Calculated properties

tetragonal Cu4 K1 S3 [P4/mmm, tetragonal] / r²SCAN / average volume per atom: 17 Å3/atom
cubic BaZrO3 / PBEsol / average volume per atom: 15 Å3/atom; vs observed: volume 14.73 Å³/atom (diffraction)
SnHfSiO6 [P2], -1% biaxial strain in the (001) plane / PBEsol / average volume per atom: 20 Å3/atom
m-HfO2 / SevenNet-0+D3(BJ) (machine-learned potential) / average volume per atom: 11 Å3/atom; vs observed: volume 11.53 Å³/atom (diffraction)